At the PBE+D3(BJ) level, a 2D sheet of Bi1 Sb1 Te3 (space group R3m) (1L) shows a VBM depth below vacuum of 5.10 eV. According to optB86b-vdW, indium-site cadmium in alpha′-Ag$_3$In (1-in-8 replacement) has a density of states within about 0.4 eV of the Fermi energy of 0.301 states/eV per atom. At the r2SCAN meta-GGA level, titanium-site indium (site 1 of 2) in Nb1 O8 Ti3 (space group Cmmm) (1-in-6 replacement) (remark: doubtful) shows a density of states within about 0.4 eV of the Fermi energy of 0.221 states/eV per atom. According to GGA-PBEsol, Co6 Ge6 Nb1 (space group P6/mmm) has an average volume per atom of 12.5 Å^3/atom. At the HSE06 hybrid DFT level, Al1 As3 B1 In1(1 0 0) surface (space group Imm2) (d$_{slab}$ = 7.6 Å) (remark: doubtful: the step to a band edge, which was taken from another method's bands, may not hold here) shows a VBM depth below vacuum of 4.63 eV. At the LDA+SOC level, NbVW2S7Se (space group Pm) (remark: doubtful: it includes the strain energy of another functional's geometry) shows a Nb$_2$W$_2$S$_7$Se–V$_2$W$_2$S$_7$Se mixing energy (Pm endmembers as reference) of 9.560 meV per atom. At the PW91 level, the (001) surface of MgCuO2 (space group I41/amd) (6.8 Å film) (remark: doubtful: it includes the strain energy of another functional's geometry) shows a surface formation energy of 0.25 J/m2. According to GGA-PBE, cristobalite-like GeSe$_2$(1 1 0) surface (space group I$\bar{4}$2d) (d$_{slab}$ = 8.2 Å) (remark: doubtful: it includes the strain energy of another functional's geometry) has a surface formation energy of 0.50 J/m2. According to GGA-PBEsol, C2 Ti1 W1(11$\bar{2}$0) surface (space group R$\bar{3}$m) (d$_{slab}$ = 6.1 Å) has an average nearest-neighbour interatomic distance of 2.053 Å, a geometric slab thickness excluding atomic radii of 4.627 Å and a shortest interatomic distance of 1.999 Å. According to HSE06 hybrid DFT, Al1 Ga1 P1 Sb1(11$\bar{2}$0) surface (space group P3m1) (d$_{slab}$ = 8.3 Å) has an electron affinity (EA) of 3.61 eV. According to revPBE, B1 CaTe(1 1 0) surface (d$_{slab}$ = 11.1 Å) has an electron affinity (EA) of 2.73 eV. When CaTe (Fm-3m) is measured, the electron affinity is 3.53 eV (temperature dependence of conductivity and thermionic emission). According to r2SCAN meta-GGA, Si5C7 (space group P1) has an average distance d$_{avg}$ from C to the 4 nearest atoms of 1.818 Å.